Calculated properties

When TiSiC2 [R3m] (+1.5% biaxial strain in the (0001) plane) is calculated with PW91, the theoretical smallest direct gap is 1.439 eV. When MgZnTe2 [P-4m2] (-4.5% biaxial strain in the (001) plane, other dimensions held) is calculated with HSE06, the theoretical smallest direct gap is 2.823 eV. When CdPdF6 [R-3] (on the lattice of CdSnF6) is calculated with PBE, the theoretical smallest direct gap is 1.412 eV. We ran HSE06 on trigonal cadmium metaarsenate (CdAs2O6) [P-31m] (external pressure of 1.5 GPa) and found that its theoretical smallest direct gap is 4.299 eV. When rock-salt SrS [Fm-3m] (at 2 GPa) is calculated with HSE06, the theoretical smallest direct gap is 3.851 eV. In experiments on SrS (NaCl structure, Fm-3m) at ambient pressure, the smallest direct gap is 4.83 eV (2 K, at X). When tetragonal MgHgS2 [P-4m2] ((001) in-plane biaxial strain of -1%) is calculated with PBE+D3, the theoretical smallest direct gap is 1.341 eV. When zincblende cadmium telluride [F-43m] (uniaxial strain ∥ [110]: +1.6%) is calculated with HSE06, the theoretical smallest direct gap is 1.510 eV. Experiment gives unstrained CdTe (cubic, F-43m) a band gap of 1.44 eV (direct). We ran rSCAN on rhombohedral InAlN2 [R3m] and found that its theoretical smallest direct gap is 0.931 eV. Experiment gives Al0.5In0.5N (alloy, wurtzite, P63mc) an optical gap of 2.56 eV (film, sputtered on sapphire, degenerate n-type 10^20-10^21 cm-3, Burstein-Moss shifted). We ran HSE06 on trigonal CdZnS2 [P3m1] and found that its theoretical smallest direct gap is 2.584 eV. We ran GW (G0W0@PBE) on cubic KNa2Sb [Fm-3m] and found that its theoretical smallest direct gap is 1.590 eV. Measurements on it find a band gap of 1.0 eV (cubic, AlCu2Mn type, p-type). We ran GW (G0W0@PBE) on trigonal InAlP2 [P3m1] and found that its theoretical smallest direct gap is 2.406 eV. When In0.5Al0.5P (zincblende random alloy, F-43m) is measured, the smallest direct gap is 2.6 eV (film, low-temperature optical absorption). When CaMg2N2 [P-3m1] is calculated with GW (G0W0@PBE), the theoretical smallest direct gap is 3.197 eV. In experiments on CaMg2N2 (P-3m1), the band gap is 3.2 eV (trigonal P-3m1, powder, 300 K, diffuse reflectance). When rhombohedral NaInS2 [R-3m] is calculated with PBEsol, the theoretical smallest direct gap is 2.003 eV. When tetragonal AlB3N4 [P-4m2] ((100) in-plane biaxial strain of -0.75%) is calculated with GFN1-xTB (tight binding), the theoretical smallest direct gap is 2.316 eV. We ran PBEsol on CaCN2 [R-3m] (on the lattice of CdCN2) and found that its theoretical smallest direct gap is 4.203 eV. We ran HSE06 on trigonal Ga2AlN3 [P-3m1] (same cell size and shape as Sc2AlN3) and found that its theoretical smallest direct gap is 3.013 eV. Experiment gives Ga2AlN3 (alloy, P63mc) a band gap of 4.09 eV (film, photoluminescence peak). When wurtzite cadmium sulfide [P63mc] ((0001) in-plane biaxial strain of +0.5%) is calculated with PBE0@PBE, the theoretical smallest direct gap is 2.829 eV. In experiments on unstrained CdS (P63mc), the band gap is 2.42 eV (bulk). We ran mBJ on zincite (zinc oxide) (uniaxial strain ∥ [0001]: +1.5%) and found that its theoretical smallest direct gap is 2.596 eV. When unstrained ZnO (wurtzite, P63mc) is measured, the band gap is 3.2 eV. When half-Heusler TaFeSb is calculated with HSE06, the theoretical smallest direct gap is 2.471 eV. We ran HSE06 on half-Heusler ScPdSb (external pressure of 3 GPa) and found that its theoretical smallest direct gap is 1.582 eV. When cubic magnesium silicide (Mg2Si) [Fm-3m] (uniaxial strain ∥ [111]: +3%) is calculated with PW91 (remark: doubtful: the gap is so narrow that the bands may be crossed or inverted), the theoretical smallest direct gap is 1.485 eV. When unstrained Mg2Si (Fm-3m) is measured, the smallest direct gap is 2.17 eV (roughly, at 77 K, by reflectivity). We ran HSE06@PBE on tetragonal calcium carbide (CaC2) [I4/mmm] ((100) in-plane biaxial strain of +1.6%) and found that its theoretical smallest direct gap is 3.652 eV. We ran GW (G0W0@PBE) on tetragonal ScInN2 [I-42d] and found that its theoretical smallest direct gap is 3.064 eV. We ran GLLB-SC on trigonal CaMg2Bi2 [P-3m1] (external pressure of 1 GPa) and found that its theoretical smallest direct gap is 1.570 eV.